Computed values

We ran PBE on TaVO5 (space group Pm) (at 15 GPa) and found that its hole mass (harmonic mean over directions) is 1.795 m_e.
We ran AM05 on platinum (Pt) and found that its bulk modulus is 293 GPa. Experimentally, Pt (Fm-3m) has a bulk modulus of 278.3 GPa (300 K).
We ran PBEsol on tetragonal NaNbO3 (space group P4/mbm) (+1% biaxial strain in the (100) plane) and found that its volume is 12 Å³ per atom. Measurements on unstrained NaNbO3 (Pbcm) find a volume of 11.88 Å³/atom (diffraction).
When Mo2CrN3 (space group Cmc21) is calculated with LDA, the density of states within about 0.4 eV of the Fermi level is 0.623 states/eV per atom.